First-principles data

Q: What does DFT (PBEsol) give for a (110)-oriented surface of cubic CdSe (cadmium selenide) (space group #225) (8.0 Å thick)?
A: The mean distance to the nearest neighbour is 2.660 Å, the distance between the film's outermost nuclei is 6.233 Å and the shortest distance between two atoms is 2.653 Å.

Task: estimate the DFT (r2SCAN) result for oxygen replacing nitrogen in tetragonal NZr2 (space group #136) (12.5% O-doped).
Answer: lattice constant a 5.414 Å, lattice constant c 3.302 Å, mean distance from the doped site to its 6 nearest neighbours 2.289 Å and change in volume per atom -0.146 %

Task: estimate the DFT (PBEsol) result for vanadium replacing tungsten in C11b tungsten disilicide (+2% biaxial strain in the (001) plane, 1/9 doping).
Answer: density of states within about 0.4 eV of the Fermi level 0.185 states/eV per atom

Task: estimate the DFT (PBE) result for AsFe2SbO6 (space group R3m).
Answer: theoretical widest gap near the Fermi level 0.661 eV and theoretical gap between filled and empty levels 0.661 eV

Task: estimate the DFT (PBE) result for the (110) surface of δ′-Ti2N (space group I41/amd) (5.9 Å film).
Answer: surface energy 2.68 J/m²

Q: What does PBE+D3(BJ) give for Sb4Se3S3 (space group P2/m)?
A: The formation energy is -0.30 eV per atom.

Task: estimate the HSE06@PBE result for trigonal AlAsGa2P2 (space group #156).
Answer: theoretical band gap 1.97 eV

Q: What does PBE+D3(BJ) give for a neutral tin-on-selenium antisite (next to 3 Sn) in trigonal GeSe4Sn (space group #164) (24-site supercell)?
A: The density of states within about 0.4 eV of the Fermi level is 0.360 states/eV per atom.

Task: estimate the DFT (PBE) result for monoclinic AlCu3In2O6 (space group #12).
Answer: volume 12.8 Å³ per atom

Task: estimate the DFT-LDA result for a neutral Li-on-Pd antisite in Heusler LiPd2Ge (space group Fm-3m) (32-atom cell, from the pure elements) (remark: doubtful: it includes the strain energy of another functional's geometry).
Answer: formation energy 0.06 eV

Q: What does SevenNet-l3i5+D3(BJ) (machine-learned potential) give for a neutral single vacancy (6-fold site) in alpha-rhombohedral boron (48-atom supercell, referenced to the pure elements)?
A: The formation energy is 2.71 eV.

In the lab, Ba2CaWO6 (I4/m) shows a band gap of 3.6 eV (powder, diffuse reflectance).
Q: What does DFT (PBE) give for tetragonal Ba2CaWO6 (barium calcium tungstate) (space group #87)?
A: The theoretical widest gap near the Fermi level is 2.964 eV and the theoretical gap between filled and empty levels is 2.964 eV.